Calculated properties

YCa2SbO6 (R3) | SG4 | hole effective mass (harmonic mean over directions): 3.040 m₀
rhombohedral perovskite LaGaO3, under biaxial strain of +3.6% in the (0001) plane | PBEsol | computed lowest direct bandgap: 3.022 eV; vs measured: unstrained LaGaO3 (Pnma): band gap = 4.4 eV
Ba2LaTaO6 (R-3), -1.2% biaxial strain in the (10-10) plane | HSE06 | computed bandgap: 5.11 eV
enargite-type Cu3PS4, under biaxial strain of -1% in the (010) plane | LDA | E_strain: 1.703 meV atom⁻¹ | mean in-plane stress σ_∥ (positive = tensile): -1.670 GPa